When hexagonal ZrTi2 (11-22) in P6/mmm, No. 191 is calculated with r2SCAN meta-GGA, the work function is 3.7 eV.
When tetragonal Ti5Fe3 in P4/mmm, No. 123 is calculated with r2SCAN meta-GGA, the density is 6.16 g/cc, the energy relative to competing phases is 47 meV atom⁻¹, the atomization energy per atom is 4.80 eV/atom and the electronic density of states at the Fermi level N(EF) is 0.72 per eV per atom.
We ran r2SCAN meta-GGA on tetragonal Ni15Cu4Ga in P4/mmm, No. 123 and found that its magnetic moment per atom is 0.4 Bohr magnetons per atom.
When cubic HfMn in Pm-3m, No. 221 is calculated with r2SCAN meta-GGA, the atomic volume is 18 A^3/atom.
When orthorhombic BaTa2O6 in Pbam, No. 55 is calculated with HSE06 hybrid DFT, the calculated bandgap energy is 4.5 eV. In experiments on BaTa2O6 (orthorhombic), the band gap is 4.1 eV.
We ran r²SCAN+DMFT at 600 K with a fixed double counting on trigonal Sc3Cu2Ga in P-3m1, No. 164 and found that its spectral weight on magnetic ions normalised to the total at the poorer edge of the DMFT energy gap, assigned 0 if there is no gap or a broad band sets it is 0.00 %.
We ran r2SCAN meta-GGA on rhombohedral Cr2Se3 in R-3, No. 148 and found that its largest atomic magnetic moment is 3.03 Bohr magnetons, its magnetization is 0.68 T, its magnitude of the spin polarization at the Fermi level is 100 % and its energetic preference for ferromagnetism over the lowest-lying alternative ordering is 15 meV per magnetic atom. Experiment gives it an ordered moment of 2.6 μB (for Cr, 6.5 K, quoted from the magnetic structure study of Adachi et al.).
When tetragonal Mn2ZnGa in I4/mmm, No. 139 is calculated with r2SCAN meta-GGA, the atomic volume is 14 A^3/atom.
When tetragonal TaCo4Be3 in P4/mmm, No. 123 is calculated with r2SCAN meta-GGA, the magnetic moment per atom is 0.0 Bohr magnetons per atom.
We ran r2SCAN meta-GGA on cubic Ca3InN (111) in Pm-3m, No. 221 and found that its γ_surf is 0.8 J/m2.
We ran r2SCAN meta-GGA on tetragonal Fe5B3 in I4/mcm, No. 140 and found that its atomic volume is 9 A^3/atom.
When breithauptite (NiSb) in P63/mmc (element: Sb) is calculated with r2SCAN meta-GGA, the site-to-site spread in ¹²¹Sb Mössbauer isomer shift (max − min) is 0.00 mm/s and the nuclear quadrupole coupling constant (NQCC) of ¹²¹Sb is 3.88 mm/s.
We ran r2SCAN meta-GGA on Chevrel-phase YMo6S8 in R-3, No. 148 and found that its calculated bandgap energy is 0.0 eV. Experiment gives it a band gap of 0 eV (a metal, no gap).
When cubic CuAlCr4S8 in F-43m, No. 216 is calculated with r2SCAN meta-GGA, the magnetic moment per atom is 0.0 Bohr magnetons per atom.
We ran r2SCAN meta-GGA on the (001) surface of MgNi2Si2 in Cmcm (no spin) and found that its work function is 3.1 eV.
We ran r²SCAN+rVV10 on HgZn2Te2Se in Cmc21 and found that its magnetic moment per atom is 0.0 Bohr magnetons per atom.
When tetragonal Hf5Te4 (210) in I4/m, No. 87 is calculated with r2SCAN meta-GGA, the work function is 3.4 eV.
When tetragonal Be2TeSe in I-42d, No. 122 is calculated with HSE06 hybrid DFT, the calculated Eg (direct) is 2.95 eV.
We ran r²SCAN+rVV10 on Gd(C6H4O3N)(SO4)·2H2O in P-1 and found that its atomic volume is 11 A^3/atom. As measured, it has a volume of 11.00 Å³/atom (293 K, diffraction).
When Mg3NbRh4 in Pmmm is calculated with r2SCAN meta-GGA, the enthalpy of formation is -0.6 eV/atom.
We ran r²SCAN+DMFT at 600 K with a fixed double counting, paramagnetic on cubic Ta6Fe16Ge7 in Fm-3m, No. 225 and found that its DMFT gap in the paramagnetic phase is 0.0 eV, its DMFT local moment μ_loc (instantaneous) is 1.878 Bohr magnetons and its local magnetic moment at long times in dynamical mean-field theory is 0.64 Bohr magnetons.
When hexagonal Ti10Si3As3 in P-62m, No. 189 is calculated with r2SCAN meta-GGA, the enthalpy of formation is -0.9 eV/atom.
We ran r2SCAN meta-GGA on tetragonal LaNiSi in I4_1md, No. 109 and found that its density is 6.12 g/cc, its energy relative to competing phases is 25 meV atom⁻¹, its atomization energy per atom is 5.15 eV/atom and its electronic density of states at the Fermi level N(EF) is 0.79 per eV per atom.
We ran r2SCAN meta-GGA on triclinic CuNi3O6 in P1, No. 1 and found that its calculated Eg (direct) is 0.54 eV.
We ran DFT (PBEsol) on rock-salt HfN in Fm-3m (compare: structure) and found that its PBEsol equilibrium volume is 11.40 A^3/atom and its PBEsol formation energy is -1.875 eV/atom. As measured, it has a volume of 11.53 Å³/atom (diffraction) and a formation enthalpy of -88.24 kcal/mol (cubic).
We ran r2SCAN meta-GGA on monoclinic KNaZn3O4 (001) in Cm, No. 8 and found that its γ_surf is 0.7 J/m2.
We ran r2SCAN meta-GGA on RbO2 in Immm and found that its enthalpy of formation is -0.9 eV/atom. As measured, RbO2 (I4/mmm) has a formation enthalpy of -66.7 kcal/mol (298 K).
When BaSr2(PO4)2 in R-3m is calculated with HSE06 hybrid DFT, the calculated Eg (direct) is 7.50 eV, the density is 4.78 g/cc and the energy relative to competing phases is 13 meV atom⁻¹.
When half-Heusler LiZnN is calculated with AFQMC on cohesion (with the RPA's size correction), the E_coh (AFQMC) is 3.01 eV/atom and the relative correlation contribution to the cohesive energy is 54.1 %.
We ran r2SCAN meta-GGA on Zr2Ti2C3 in C2/m and found that its atomic volume is 13 A^3/atom.
When tetragonal Ba3In2O6 in I4/mmm, No. 139 is calculated with a photovoltaic cell's simulation (drift-diffusion, with HSE06's gap and AMSET on r²SCAN's bands), the PCE under the lamp is 0.88 %, the FF under lamp light is 80 %, the short-circuit responsivity under the lamp spectrum is 11 mA/W and the open-circuit photovoltage under lamp light is 0.99 V.
When orthorhombic Li3CrO4 in Pmn2_1, No. 31 is calculated with r²SCAN+U, the magnetic moment per atom is 0.1 Bohr magnetons per atom.